First-principles data

Crystal	Space group	System	Method	Remark	Result	experiment
Ge2NbAsTe5	P3m1	-	rev-vdW-DF2	-	ρ_calc 6.539 g cm⁻³; average nearest-neighbor distance ⟨d_NN⟩ 2.821 Å; lattice constant a 4.002 Å; cell length c 17.41 Å; Nb-site bond length averaged over the 6 nearest neighbours 2.864 Å	-
YScO3	R-3c	-	DFT-PBEsol	-	ρ_calc 4.910 g cm⁻³; average nearest-neighbor distance ⟨d_NN⟩ 2.094 Å; lattice constant a 5.618 Å; cell length c 13.50 Å; Sc-site bond length averaged over the 6 nearest neighbours 2.074 Å	YScO3 (perovskite, Pnma): density 4.931 g/cm³ (from unit-cell volume)
Zr2TiTaSi4	Pmm2	-	DFT-r2SCAN	-	ρ_calc 6.440 g cm⁻³; average nearest-neighbor distance ⟨d_NN⟩ 2.619 Å; lattice constant a 3.680 Å; lattice constant b 7.516 Å; cell length c 4.881 Å; Ta-site bond length averaged over the 6 nearest neighbours 2.624 Å	-
BiTeBr	P63mc	-	r2SCAN+D3(BJ)	-	ρ_calc 6.539 g cm⁻³; average nearest-neighbor distance ⟨d_NN⟩ 3.048 Å; lattice constant a 4.288 Å; cell length c 13.29 Å; Br-site bond length averaged over the 3 nearest neighbours 3.102 Å	BiTeBr (P3m1): density 6.65 g/cm³
P2Y	P6/mmm	-	DFT-r2SCAN	-	ρ_calc 4.476 g cm⁻³; average nearest-neighbor distance ⟨d_NN⟩ 2.611 Å; lattice constant a 4.149 Å; cell length c 3.755 Å; P-site bond length averaged over the 3 nearest neighbours 2.395 Å	-
Au7GeSi	P3m1	-	DFT-PBE	-	ρ_calc 15.18 g cm⁻³; average nearest-neighbor distance ⟨d_NN⟩ 2.706 Å; lattice constant a 4.712 Å; cell length c 8.418 Å; Au-site bond length averaged over the 14 nearest neighbours 3.084 Å	-
rocksalt PbTe	Fm-3m	+2% biaxial strain parallel to (001)	DFT-PBEsol	-	ρ_calc 8.001 g cm⁻³; average nearest-neighbor distance ⟨d_NN⟩ 3.217 Å; smallest first-neighbour distance of tellurium 3.217 Å; distance from tellurium to the furthest atom in its first coordination sphere 3.286 Å; ε_zz (z normal to the (001) plane) -0.154 %	unstrained PbTe (altaite, Fm-3m): density 8.2459 g/cm³ (298 K, X-ray)
ordered AlSb0.75As0.25	Amm2	-	DFT-PBE	-	ρ_calc 3.990 g cm⁻³; average nearest-neighbor distance ⟨d_NN⟩ 2.599 Å; lattice constant a 4.322 Å; lattice constant b 8.644 Å; cell length c 12.21 Å; Sb-site bond length averaged over the 4 nearest neighbours 2.677 Å	-
Cu4NbTi	F-43m	-	DFT-PBEsol	-	ρ_calc 8.252 g cm⁻³; average nearest-neighbor distance ⟨d_NN⟩ 2.549 Å; lattice constant a 6.825 Å; Cu-site bond length averaged over the 6 nearest neighbours 2.413 Å	-
MgSb2Si	P4/mmm	-	DFT-PBEsol	-	ρ_calc 5.575 g cm⁻³; Mg-site bond length averaged over the 8 nearest neighbours 3.120 Å	-
GaAlP2	P-4m2	-	DFT-PBEsol	-	ρ_calc 3.246 g cm⁻³; average nearest-neighbor distance ⟨d_NN⟩ 2.361 Å; lattice constant a 3.860 Å; cell length c 10.89 Å; P-site bond length averaged over the 4 nearest neighbours 2.362 Å	-
AuCrZn2	P4/mmm	-	DFT-PBEsol	not the ground state	ρ_calc 10.79 g cm⁻³; average nearest-neighbor distance ⟨d_NN⟩ 2.662 Å; lattice constant a 3.194 Å; cell length c 5.729 Å; Cr-site bond length averaged over the 12 nearest neighbours 2.776 Å	-
FNPbSr	R3m	-	DFT-PBEsol	-	ρ_calc 6.841 g cm⁻³; average nearest-neighbor distance ⟨d_NN⟩ 2.424 Å; lattice constant a 3.638 Å; cell length c 20.83 Å; Pb-site bond length averaged over the 3 nearest neighbours 2.457 Å	-
chalcopyrite AgInSe2	I-42d	-	DFT-PBEsol	-	ρ_calc 5.802 g cm⁻³; average nearest-neighbor distance ⟨d_NN⟩ 2.605 Å; lattice constant a 6.060 Å; cell length c 11.87 Å; Ag-site bond length averaged over the 4 nearest neighbours 2.606 Å	density 5.81 g/cm³ (chalcopyrite, X-ray), a = 6.1, c = 11.7 Å (chalcopyrite, x-ray diffraction)
Al4B4N7Sb	Pmm2	-	r2SCAN+D3(BJ)	-	ρ_calc 2.964 g cm⁻³; average nearest-neighbor distance ⟨d_NN⟩ 1.622 Å; lattice constant a 2.903 Å; lattice constant b 13.58 Å; cell length c 5.272 Å; Sb-site bond length averaged over the 3 nearest neighbours 1.999 Å	-
ordered Si0.5Ge0.5	I-4m2	-	DFT-PBE	-	ρ_calc 4.850 g cm⁻³; average nearest-neighbor distance ⟨d_NN⟩ 2.587 Å; lattice constant a 4.985 Å; cell length c 2.776 Å; Ge-site bond length averaged over the 6 nearest neighbours 2.650 Å	-
NbMo3O8	C222	-	DFT-PBEsol	-	ρ_calc 5.524 g cm⁻³; average nearest-neighbor distance ⟨d_NN⟩ 2.000 Å; lattice constant a 5.559 Å; lattice constant b 9.903 Å; cell length c 5.556 Å; Mo-site bond length averaged over the 6 nearest neighbours 2.033 Å	-
In3O6Sc	R3	-	DFT-PBEsol	-	ρ_calc 6.449 g cm⁻³; average nearest-neighbor distance ⟨d_NN⟩ 2.104 Å; lattice constant a 5.464 Å; cell length c 14.50 Å; In-site bond length averaged over the 6 nearest neighbours 2.197 Å	-
V2W2Se7Te	P3m1	-	PBE+D3(BJ)	-	ρ_calc 7.930 g cm⁻³; average nearest-neighbor distance ⟨d_NN⟩ 2.526 Å; lattice constant a 3.315 Å; cell length c 25.30 Å; V-site bond length averaged over the 6 nearest neighbours 2.486 Å	-
hexagonal diamond Sn	P63/mmc	-	DFT-PBEsol	doubtful	ρ_calc 5.696 g cm⁻³	Sn (phase not stated): density 7.3 g/cm³ (293 K, higher of two allotrope values)
rocksalt InSb	-	-	DFT-PBEsol	-	ρ_calc 7.136 g cm⁻³; average nearest-neighbor distance ⟨d_NN⟩ 3.019 Å; lattice constant a 6.039 Å; In-site bond length averaged over the 6 nearest neighbours 3.019 Å	InSb (cubic, F-43m): density 5.78 g/cm³
ordered Ca0.5Sr0.5TiO3	Amm2	-	DFT-PBE	-	ρ_calc 4.333 g cm⁻³; average nearest-neighbor distance ⟨d_NN⟩ 2.000 Å; lattice constant a 3.877 Å; lattice constant b 7.687 Å; cell length c 8.215 Å; Sr-site bond length averaged over the 4 nearest neighbours 2.608 Å	-
MoO5W	Amm2	-	DFT-PBEsol	-	ρ_calc 6.511 g cm⁻³; average nearest-neighbor distance ⟨d_NN⟩ 1.898 Å; lattice constant a 3.784 Å; lattice constant b 3.742 Å; cell length c 12.96 Å; Mo-site bond length averaged over the 6 nearest neighbours 1.967 Å	-
3C-CSi	F-43m	-	DFT-PBE	-	ρ_calc 3.170 g cm⁻³; average nearest-neighbor distance ⟨d_NN⟩ 1.896 Å; lattice constant a 4.380 Å; smallest separation between any silicon atom and another atom 1.896 Å	density 3.2 g/cm³ (cubic, 298 K), a = 4.357 Å (3C)